Benchmark for ErPS4 (I41/acd)

Volume
- calculated, r²SCAN: 22.48 Å³/atom
- experiment: 22.22 Å³/atom (diffraction)